Computed values

## MgCd₄Te₅ (#44)
PET-OMat-S (machine-learned potential) results
volume: 36.0 Å3/atom

## Al₂STe₂ (#44)
r²SCAN results
volume: 29.7 Å3/atom

## NbTiMo₄ (#65)
SevenNet-l3i5 (machine-learned potential) results
volume: 16.3 Å3/atom

## Ta5Cr (C2/m), +2% uniaxial strain along [001]
HSE results
volume: 17.2 Å3/atom

## 3R-niobium(IV) selenide
HSE06+D3(BJ) results
volume: 20.2 Å3/atom
experiment: volume 21.62 Å³/atom (diffraction)

## WC-type hafnium monosulfide (#187), -2.4% biaxial strain parallel to (112̄0)
BLYP results
volume: 17.6 Å3/atom

## SrNi₂Si (#59)
r²SCAN results
volume: 18.3 Å3/atom

## Mg3Zn2S3Se2 (R3m), at 2 GPa
AM05 results
volume: 22.0 Å3/atom